In experiments on CsCuCl3 (P6122) at ambient pressure, the volume is 26.94 Å³/atom (diffraction). We ran DFT (PBE) on high-temperature hexagonal cesium trichlorocuprate(II) (at 2 GPa) and found that its volume is 25.4 Å³/atom.
Measurements on unstrained PbO2 (Pbcn) find a volume of 13.49 Å³/atom (diffraction). When alpha-lead(IV) oxide [Pbcn, #60] (biaxial ε∥ = +1%, (100) plane) is calculated with PET-OMAD-S+D3(BJ) (machine-learned potential), the volume is 13.6 Å³/atom.
When Nb₃Si [I4̄, #82] is calculated with LAK, the average DOS within approximately ±0.4 eV of the Fermi level is 0.720 states/eV per atom.
We ran MACE-MPA-0 (machine-learned potential) on CaAgGaSb2 [P3m1] (-2% biaxial strain in the (0001) plane) and found that its volume is 27.2 Å³/atom.
When Ni3Mn (Pm-3m) is measured, the saturation moment per atom is 1.02 μB (Cu3Au type (L1_2)). We ran rSCAN on L12 Ni₃Mn and found that its magnetic moment per atom is 1.38 μB/atom.
We ran PET-OMat-S (machine-learned potential) on Ni₃Ir₃GeSi₂ [P6̄, #174] (biaxial ε∥ = -1.5%, (0001) plane) and found that its elastic strain energy is 4.130 meV/atom and its average in-plane stress (tensile positive) is -3.622 GPa.
When manganese(II) selenide (MnSe) [P6₃/mmc, #194] (uniaxial strain ∥ [0001]: +0.5%) is calculated with r2SCAN meta-GGA, the magnetic moment per atom is 0.00 μB/atom.
We ran DFT (PBEsol) on Sn₂CaSrO₆ [Fm3̄m, #225] and found that its polycrystalline longitudinal elastic wave velocity vl is 6.951 km s⁻¹, its polycrystalline shear wave velocity is 3.954 km s⁻¹ and its θD from the mean sound velocity is 553.3 K.